{"compound": "FeCo4Ga", "space_group": "C2/m", "method": "r2SCAN meta-GGA", "largest atomic moment [μB]": 3.01, "magnetisation [T]": 1.67, "size of the spin polarisation at Fermi level [%]": 57, "lead of parallel spins over the best other order [meV per magnetic atom]": 51.9}
{"compound": "Sc3VO6", "space_group": "Ia-3, cubic", "method": "r²SCAN+U+rVV10", "largest atomic moment [μB]": 1.57, "magnetisation [T]": 0.00, "lead of parallel spins over the best other order [meV per magnetic atom]": -1}
{"compound": "Fe2GeO5", "space_group": "P-1, triclinic", "method": "r²SCAN+U", "largest atomic moment [μB]": 4.00, "magnetisation [T]": 0.00, "lead of parallel spins over the best other order [meV per magnetic atom]": -48}
{"compound": "Fe4Ni", "space_group": "R-3m, rhombohedral", "method": "r2SCAN meta-GGA", "largest atomic moment [μB]": 2.98, "magnetisation [T]": 2.42, "size of the spin polarisation at Fermi level [%]": 55, "lead of parallel spins over the best other order [meV per magnetic atom]": 138, "lab value": "Fe0.8Ni0.2 (alloy): saturation moment per atom = 2.22 μB"}
{"compound": "TiVGaN", "space_group": "P63mc", "method": "r2SCAN meta-GGA", "largest atomic moment [μB]": 0.84, "magnetisation [T]": 0.00, "size of the spin polarisation at Fermi level [%]": 0.00, "lead of parallel spins over the best other order [meV per magnetic atom]": -36}
{"compound": "LuWO4", "space_group": "P2/c, monoclinic", "method": "r²SCAN+U", "largest atomic moment [μB]": 0.40, "magnetisation [T]": 0.00, "lead of parallel spins over the best other order [meV per magnetic atom]": -2}
{"compound": "Ti2TaO6", "space_group": "C2/m, monoclinic", "method": "r²SCAN+U", "largest atomic moment [μB]": 0.34, "magnetisation [T]": 0.00, "lead of parallel spins over the best other order [meV per magnetic atom]": -2}
{"compound": "Cu2CoGeSe4", "space_group": "I-4, tetragonal", "method": "r2SCAN meta-GGA", "largest atomic moment [μB]": 2.25, "magnetisation [T]": 0.00, "lead of parallel spins over the best other order [meV per magnetic atom]": -34}
{"compound": "divanadium trioxide", "space_group": "Ia-3, cubic", "method": "HSE06 hybrid DFT", "largest atomic moment [μB]": 1.54, "magnetisation [T]": 0.00, "lead of parallel spins over the best other order [meV per magnetic atom]": -12, "lab value": "ordered moment = 0.4 μB (cubic bixbyite, for V, 4 K, neutron powder diffraction)"}
{"compound": "Al3CrO6", "space_group": "R3, rhombohedral", "method": "r2SCAN meta-GGA", "remark": "the magnetic order is undecided", "largest atomic moment [μB]": 2.40, "magnetisation [T]": 0.40, "lead of parallel spins over the best other order [meV per magnetic atom]": -2}
{"compound": "Ta2Mn3Ru", "space_group": "P6_3/mmc, hexagonal", "method": "r2SCAN meta-GGA", "largest atomic moment [μB]": 2.60, "magnetisation [T]": 0.00, "size of the spin polarisation at Fermi level [%]": 0.00, "lead of parallel spins over the best other order [meV per magnetic atom]": -90}
{"compound": "FeIr3", "space_group": "P-6m2, hexagonal", "method": "r2SCAN meta-GGA", "largest atomic moment [μB]": 3.08, "magnetisation [T]": 0.00, "size of the spin polarisation at Fermi level [%]": 0.00, "lead of parallel spins over the best other order [meV per magnetic atom]": -40.3}
{"compound": "CuAl2Cr3S8", "space_group": "R3m, rhombohedral", "method": "r2SCAN meta-GGA", "largest atomic moment [μB]": 2.73, "magnetisation [T]": 0.00, "lead of parallel spins over the best other order [meV per magnetic atom]": -6}
{"compound": "LiCo2Ni8", "space_group": "C2/m", "method": "r2SCAN meta-GGA", "largest atomic moment [μB]": 2.01, "magnetisation [T]": 0.92, "size of the spin polarisation at Fermi level [%]": 65, "lead of parallel spins over the best other order [meV per magnetic atom]": 36}
{"compound": "LaMnB", "space_group": "P4/nmm, tetragonal", "method": "r2SCAN meta-GGA", "remark": "the magnetic order is undecided", "largest atomic moment [μB]": 2.21, "magnetisation [T]": 0.00, "size of the spin polarisation at Fermi level [%]": 0.00, "lead of parallel spins over the best other order [meV per magnetic atom]": -1}
{"compound": "Fe2InO4", "space_group": "C2/m, monoclinic", "method": "r2SCAN meta-GGA", "largest atomic moment [μB]": 3.51, "magnetisation [T]": 0.00, "lead of parallel spins over the best other order [meV per magnetic atom]": -92}